- Rb₂Li₂TeSe in Imma: mBEEF volume per atom 29.7 Å³/atom
- rhombohedral barium metatitanate: DFT-r2SCAN volume per atom 13.0 Å³/atom [lab value: volume = 12.83 Å³/atom (diffraction)]
- AgTeO3 in P21/m: DFT-PBEsol volume per atom 13.6 Å³/atom
- MgS in R3m: DFT-PBEsol volume per atom 22.6 Å³/atom [lab value: MgS (Fm-3m): volume = 17.61 Å³/atom (diffraction)]
- Mg₄PbSiO₈ in P3m1: DFT (LDA) volume per atom 11.2 Å³/atom
- Mo₂IrRh in Cmmm: DFT-HSE06 volume per atom 14.4 Å³/atom
- hexagonal Al₄SiC₄, +1.5% [112̄0] uniaxial strain: r2SCAN+D3(BJ)-ATM volume per atom 11.2 Å³/atom [lab value: unstrained Al4SiC4 (P63mc): volume = 11.20 Å³/atom (298 K, diffraction)]
- α-stannous sulfide, +2% (100) biaxial strain: DFT-r2SCAN volume per atom 26.3 Å³/atom [lab value: unstrained SnS (Pnma): volume = 24.19 Å³/atom (diffraction)]
- LiTiPtIn in F4̄3m: DFT (LDA) volume per atom 15.1 Å³/atom
- ordered Ta₀.₅Nb₀.₅P₂ in P1: DFT-r2SCAN volume per atom 16.0 Å³/atom
- K2PbSe2O8 in R-3m: r2SCAN-L volume per atom 15.3 Å³/atom
- Mg₂Si₂PAs₃ in C2: DFT (LDA) volume per atom 22.2 Å³/atom